Computed values

1. low-temperature germanium(IV) sulfide [Fdd2, orthorhombic]: HSE06+D3 calculated energy band gap 3.6 eV [measured: GeS2 (amorphous): optical gap 3.07 eV (298 K, Tauc gap)]
2. NaB15 [Imma, orthorhombic]: r2SCAN0 mean atomic volume 8 A^3/atom [measured: volume 7.92 Å³/atom (diffraction)]
3. RuIn3 [P4_2/mnm, tetragonal]: HSE06 mean atomic volume 22 A^3/atom
4. boron subphosphide [R-3m, rhombohedral]: r2SCAN-L mean atomic volume 9 A^3/atom
5. barium zinc pyrophosphate [P-1, triclinic]: HSE06 mean atomic volume 13 A^3/atom [measured: volume 13.01 Å³/atom (diffraction)]
6. B1 potassium chloride: vdW-DF3-opt2 (remark: without LO-TO splitting) highest-frequency Γ mode without LO–TO splitting 152 cm⁻¹ [measured: highest zone-centre phonon 145.4 cm⁻¹]
7. tetragonal neodymium vanadate: revPBE a 7.490 angstrom, cell parameter along the c axis 6.493 angstrom [measured: a = 7.331, c = 6.436 Å (powder)]
8. ordered chalcopyrite zinc tin phosphide: HSE06 top Γ-point phonon frequency ν_max with the long-range dipole-dipole (LO-TO) correction 368 cm⁻¹
9. alpha-manganese(II) sulfide: PBE0 (remark: in its own antiferromagnetic order) net magnetic moment μ 0.0 μ_B/atom
10. MgO [Fm-3m]: RPBE incompressibility 139 GPa [measured: bulk modulus 160 GPa (periclase, single crystal, 298 K, adiabatic)]
11. hexacarbonylchromium [Pnma, orthorhombic]: revTPSS (remark: it relaxed far from the starting structure) a 13.503 angstrom, unit cell dimension b 12.315 angstrom, cell parameter along the c axis 7.212 angstrom [measured: a = 11.769, b = 11.092, c = 6.332 Å (diffraction, on the paper's own axes)]
12. 1T-nickel ditelluride: PBEsol spin moment per Ni atom 0.00 μB
13. corundum-type vanadium(III) oxide: LDA isotropic modulus of rigidity 111 GPa, Young's modulus (isotropic average) 292 GPa, Poisson coefficient ν in the isotropic approximation 0.311, elastic stiffness constant C11 358 GPa, elastic stiffness constant C12 164 GPa, elastic stiffness constant C13 216 GPa [measured: shear modulus 80.18 GPa (α-Al2O3 type (trigonal), single crystal, 273 K, Hill average, ultrasonic pulse), Poisson's ratio 0.294 (α-Al2O3 type (trigonal), single crystal, 298 K, Hill average, ultrasonic pulse), C11 216 GPa (trigonal, single crystal, 293 K, ultrasonic), C12 71 GPa (trigonal, single crystal, 293 K, ultrasonic), C13 148 GPa (trigonal, single crystal, 293 K, ultrasonic)]
14. rock salt thorium monosulfide: MS2 a 5.677 angstrom [measured: a = 5.682 Å (face-centred cubic)]
15. Y-124 (Y124): r2SCAN, Reuss's bound, as under hydrostatic pressure incompressibility 112 GPa [measured: bulk modulus 118 GPa (powder, neutron diffraction)]
16. gamma-copper iodide [F-43m, cubic]: MS2 a 5.971 angstrom [measured: a = 6.04 Å (cF8)]
17. alpha-alane: SCAN ΔE_f -0.1 eV per atom [measured: formation enthalpy -11.4 kJ/mol]
18. PtTe [R-3m, rhombohedral]: r2SCAN+D4 ΔE_f -0.4 eV per atom
19. strontium hafnate [Pnma, orthorhombic], on the r2SCAN structure: DD-RSH-CAM with spin-orbit coupling calculated direct gap E_g^dir 7.21 eV [measured: SrHfO3 (Pnma): band gap 6.1 eV (film, spectroscopic ellipsometry)]
20. cubic sodium sulphide: r2SCANh elastic stiffness constant C33 58.1 GPa, elastic stiffness constant C44 19.3 GPa, elastic stiffness constant C66 19.3 GPa [measured: C44 21.3 GPa (antifluorite)]
21. La5Ge3 [P6_3/mcm, hexagonal]: BLYP ΔE_f -0.7 eV per atom
22. Co2TiSi [Fm-3m, cubic]: r2SCAN+D4 net magnetic moment μ 0.5 μ_B/atom [measured: saturation moment per atom 0.49 μB (L2_1)]
23. chalcopyrite zinc germanium arsenide: HSEsol Debye temp. 341 K [measured: Debye temperature 263 K (from elastic constants)]
24. B20 manganese monosilicide, on the r2SCAN structure: HLE17 calculated energy band gap 0.0 eV [measured: band gap 0 eV (a metal, no gap)]
25. Re3B [Cmcm, orthorhombic]: r2SCAN+rVV10 E_coh 7.80 eV per atom
26. alpha-BaZn2As2: BLYP a 10.461 angstrom, unit cell dimension b 4.372 angstrom, cell parameter along the c axis 11.178 angstrom [measured: a = 10.01, b = 4.246, c = 10.91 Å (diffraction, on the paper's own axes)]
27. spinel LiTi2O4 [Fd-3m, cubic]: LAK mean atomic volume 11 A^3/atom [measured: volume 10.55 Å³/atom (diffraction)]
28. iodine chloride [P2_1/c, monoclinic]: r²SCAN mean atomic volume 37 A^3/atom [measured: volume 35.72 Å³/atom (diffraction)]
29. alpha-tantalum metal: HSEsol Debye temp. 267 K [measured: Debye temperature 231 K (calorimetric)]
30. δ′-LiAl3 [Pm-3m]: PBE+D3 incompressibility 72 GPa
31. quartz-type gallium orthoarsenate: MS2 incompressibility 36 GPa
32. kesterite-type CZGSe: RPBE mean atomic volume 23 A^3/atom [measured: Cu2ZnGeSe4 (I-42m): volume 21.73 Å³/atom (diffraction)]